Computed values

formula	space group	system	theory	mean atomic volume [Å³/atom]	experiment
Ni5InP	P4/mmm	-	r2SCAN+rVV10	12.0	-
ZrNi2Si2	I4/mmm, no. 139	-	DFT (LDA)	13.1	volume = 13.61 Å³/atom (diffraction)
TiNi4Au	F-43m, no. 216	under 2.5 GPa	OFR2	12.0	-
NiPdSn8	C222	-	DFT-PBEsol	22.9	-
Na6PNbS8	P-4m2, no. 115	-	DFT-PBEsol	39.8	-
CoNiAlSi2	Pm, no. 6	-	SevenNet-0 (machine-learned potential)	12.7	-
MnN2O2	P-3m1, no. 164	-	rev-vdW-DF2	12.3	-
ReMo2S3Se3	P3m1, no. 156	-	r2SCAN+D3(BJ)	19.0	-